Q: What does hybrid DFT (HSE06) give for Y₂RuTe (R3̄m) (remark: doubtful)?
A: The average electron speed at the Fermi level is 2.740 10⁵ m/s.

Task: estimate the WC result for B19 MoRh (Pmma) (+1.2% strain applied along the [010] axis).
Answer: cell volume per atom 15 A^3/atom

Q: What does hybrid DFT (HSE06) give for BaRhGe3 (Fmm2)?
A: The theoretical E_gap is 0.0 eV.

Q: What does SOGGA11 give for Ti₂VC₂N (C2/m)?
A: The cell volume per atom is 10 A^3/atom.

Q: What does DFT (LDA) give for BaCaW₂O₈ (I4̄) (remark: doubtful: it includes the strain energy of another functional's geometry)?
A: The E_f is -2.9 eV atom⁻¹.

Task: estimate the DFT (PBEsol) result for RbICl₂ (R3̄m).
Answer: theoretical E_gap 2.1 eV

Task: estimate the DFT (PBEsol) result for TiHfGe (P4/nmm).
Answer: ρ × λ parallel to the c axis 27.11 10⁻¹⁶ Ω m² and Hill-averaged Poisson ratio 0.342

Task: estimate the DFT (LDA) result for IF₃ (Cmc2₁) (remark: doubtful).
Answer: cell volume per atom 16 A^3/atom

Q: What does SOGGA11 give for Cd₃HgSTe₃ (P3m1)?
A: The lowest zone-center optical phonon frequency (negative if imaginary) is 22.83 1/cm.

Q: What does DFT (LDA) give for NbRuIrMo (Pmmm)?
A: The density of states N(E) averaged over approximately E_F ± 0.2 eV is 0.981 states/eV per atom and the average electron speed at the Fermi level is 5.481 10⁵ m/s.

Q: What does DFT (PBEsol) give for Ba2SrS3 (Immm)?
A: The transverse wave speed c_T in a polycrystalline solid is 2.576 km/s and the Debye temperature derived from elastic moduli is 274.1 K.

Task: estimate the GFN1-xTB (tight binding) result for NaCl-type InP (-2.25% strain applied along the [111] axis).
Answer: lowest zone-center optical phonon frequency (negative if imaginary) 236.7 1/cm

Task: estimate the DFT (LDA) result for GeBi₂Te₄ (R3̄m) (external pressure of 1.5 GPa) (remark: without LO-TO splitting).
Answer: ω_max(Γ) 157 1/cm
As measured, GeBi2Te4 (R-3m) at ambient pressure has a highest zone-centre phonon of 159.8 cm⁻¹ (single crystal, 4 K, Raman scattering).

Task: estimate the BEEF-vdW result for WMo₂STe₃Se₂ (Cm).
Answer: cell volume per atom 25 A^3/atom

Task: estimate the hybrid DFT (HSE06) result for Rb4HClBr2 (P2/m).
Answer: theoretical E_gap 4.5 eV

Q: What does r2SCAN+D3(BJ) give for InGaSSe (Cm)?
A: The conduction-band effective mass is 0.28 m_e.

Q: What does LC-ωPBE give for Ag₂Pb₂S₃ (C2/m) (in the Na₂Pb₂S₃ lattice) (remark: without LO-TO splitting)?
A: The ω_max(Γ) is 257 1/cm.

Q: What does hybrid DFT (HSE06) give for La2Ni3Ga (P-6m2)?
A: The density of states N(E) averaged over approximately E_F ± 0.2 eV is 0.569 states/eV per atom.

Q: What does rSCAN give for Hf₃Sn (Pm3̄m) (remark: doubtful)?
A: The density of states N(E) averaged over approximately E_F ± 0.2 eV is 0.759 states/eV per atom.

Q: What does optB86b-vdW give for W₄Si₃Ge (C2/m) (in the Ti₄Si₃Ge lattice) (remark: doubtful: a control may not isolate what it is meant to, or may not be quite as described)?
A: The density of states N(E) averaged over approximately E_F ± 0.2 eV is 0.733 states/eV per atom.

Q: What does PBEsol+D3(BJ)-ATM give for BeCdO₂ (I4̄2d) (external pressure of 3 GPa)?
A: The cell volume per atom is 10 A^3/atom.

Task: estimate the hybrid DFT (HSE06) result for K₂CsI₂Br (Immm).
Answer: theoretical E_gap 4.8 eV

Q: What does hybrid DFT (HSE06) give for Cd₂Si₂P₃Sb (C2)?
A: The conduction-band effective mass is 0.24 m_e.

Q: What does DFT (PBEsol) give for NaHSe (R-3m)?
A: The cell volume per atom is 19 A^3/atom.